First-principles data

Rb2O6IBr (R3m) was studied in HSE06@PBE, where its calculated widest gap near the Fermi level equals 4.639 eV and its calculated gap between filled and empty levels equals 4.639 eV. A neutral missing Ag atom in AgAuO (Cmme) (24-atom cell) was studied in PBE, where its calculated widest gap near the Fermi level equals 0.753 eV and its calculated gap between filled and empty levels equals 0.000 eV. A neutral S-on-Pb antisite in galena (lead(II) sulfide) (Fm-3m) (32-atom cell) was studied in r²SCAN, where its calculated widest gap near the Fermi level equals 0.310 eV and its calculated gap between filled and empty levels equals 0.076 eV. Experimentally, undoped PbS (Fm-3m) has a band gap of 0.41 eV (bulk). Within LDA, F substituting for O (site 3 of 6) in La3YO6 (P3m1) (1 in 18) is found to have a calculated widest gap near the Fermi level of 3.364 eV and a calculated gap between filled and empty levels of 0.000 eV. Within HSE06, a neutral missing O atom (next to 1 Si) in Mg2TiSiO6 (Cm) (30-atom cell) (remark: doubtful) is found to have a calculated widest gap near the Fermi level of 1.923 eV. Within r2SCAN0+D4, zinc difluoride (ZnF2) (Pbcn) is found to have a calculated widest gap near the Fermi level of 7.527 eV and a calculated gap between filled and empty levels of 7.527 eV. Measurements on ZnF2 (P42/mnm) find a band gap of 7.0 eV. A neutral missing As atom (site 1 of 3) in Al5GaNP2As3 (Cm) (36-atom cell) was studied in r²SCAN, where its calculated widest gap near the Fermi level equals 0.617 eV and its calculated gap between filled and empty levels equals 0.000 eV. Within PBEsol+D3(BJ), a neutral Sn self-interstitial in cubic perovskite barium tin oxide (35-atom cell) is found to have a calculated widest gap near the Fermi level of 0.744 eV and a calculated gap between filled and empty levels of 0.000 eV. In the lab, undoped BaSnO3 (cubic perovskite, Pm-3m) shows a band gap of 2.95 eV (single crystal, optical transmission). Within PBE, Al at the Zn position (next to 1 Se and 3 Te) in CdZnSeTe (Cm) (16.7% Al) is found to have a calculated widest gap near the Fermi level of 0.255 eV and a calculated gap between filled and empty levels of 0.000 eV. Al6P5As (P-4m2) was studied in PBE, where its calculated widest gap near the Fermi level equals 1.426 eV and its calculated gap between filled and empty levels equals 1.426 eV. Within GFN1-xTB (tight binding), a neutral missing Se atom (site 4 of 4) in Mo4S3Se4Te (Cm) (24-atom cell) (remark: doubtful: it relaxed to a cell whose proportions differ from the given one's by over 8%) is found to have a calculated widest gap near the Fermi level of 0.395 eV and a calculated gap between filled and empty levels of 0.395 eV. Within r²SCAN, a neutral missing Al atom in cubic tricesium hexafluoroaluminate (40-atom cell) is found to have a calculated widest gap near the Fermi level of 6.182 eV and a calculated gap between filled and empty levels of 0.611 eV. Ta2O5 (Cmmm) was studied in vdW-DF-cx, where its calculated widest gap near the Fermi level equals 2.019 eV and its calculated gap between filled and empty levels equals 2.019 eV. Experimentally, Ta2O5 (phase not stated) has a band gap of 3.9 eV. Within SCAN, N at the O position in magnesite (magnesium carbonate) (R-3c) (1 in 18) is found to have a calculated widest gap near the Fermi level of 3.036 eV and a calculated gap between filled and empty levels of 2.065 eV. Within PBE, a neutral missing Se atom (6-fold site) in a sheet of Sb2Se2Te (under -1.5% of biaxial strain in its plane, 35-atom cell) is found to have a calculated widest gap near the Fermi level of 0.499 eV and a calculated gap between filled and empty levels of 0.247 eV. BaMg2P2 (P-3m1) was studied in r²SCAN, where its calculated widest gap near the Fermi level equals 1.478 eV and its calculated gap between filled and empty levels equals 1.478 eV.